Simulation summary

We ran optPBE-vdW on Y5As (space group R-3m, rhombohedral) and found that its average DOS within approximately ±0.2 eV of the Fermi level is 1.330 states/eV per atom.

We ran HSE06@PBE on InGaN2 (space group R3m, rhombohedral) (+1.2% shear strain between [11-20] and [1-100]) and found that its calculated minimum direct band gap is 1.124 eV. Experiment gives In0.5Ga0.5N (alloy, wurtzite, P63mc) a band gap of 1.75 eV (film, 295 K, optical absorption).

We ran r2SCAN meta-GGA on InGa2Al3Sb6 (space group R3, rhombohedral) and found that its transverse elastic wave velocity in the polycrystal is 2.510 km/s and its Debye temperature derived from elastic moduli is 266.7 K.

When NbCr4Mo2 (space group R-3m) (on the lattice of VCr4Mo2) is calculated with GGA-PBEsol, the average DOS within approximately ±0.2 eV of the Fermi level is 0.615 states/eV per atom.

We ran HSE06+D3 on titanium trisulphide (space group P2_1/m, monoclinic) (+1.8% shear strain between [100] and [010]) and found that its mean distance to the closest neighbouring atom is 2.226 Å, its minimum first-shell distance around Ti is 2.439 Å and its distance from titanium to the furthest atom in its first coordination sphere is 2.632 Å.

When Na2MnF6 (space group P-31m, trigonal) (no spin) is calculated with GGA-PBEsol, the energy relative to the FM-initialized state is 1914 meV per Mn atom.

When MnIrCoSn (space group F-43m, cubic) is calculated with GGA-PBEsol, the volume per atom is 14 Å^3/atom.

We ran HSE06 hybrid DFT on Pt3Pb3STe5 (space group Cm, monoclinic) and found that its calculated band gap is 0.0 eV.